How well do first-principles methods describe Bi2Ge2Te5 (P-3m1)?

Formation energy. Calculations give -0.15 eV/atom with LDA, -0.143 eV/atom with r²SCAN and -0.17 eV/atom with HSE06+D3. Measurements give -210 kJ/mol, or -0.2418 eV/atom (formation enthalpy, powder, 298 K, EMF of concentration cells).

Density. Calculations give 7.58 g/cm³ with LDA, 7.64 g/cm³ with HSE06+D3, 6.62 g/cm³ with r²SCAN and 6.81 g/cm³ with r²SCAN+D4. Measurements give 7.17 g/cm³ (trigonal, 293 K, calculated from lattice parameters), 7.28 g/cm³ (trigonal, 87 K, calculated from lattice parameters) and 7.244 g/cm³ (trigonal, from X-ray cell).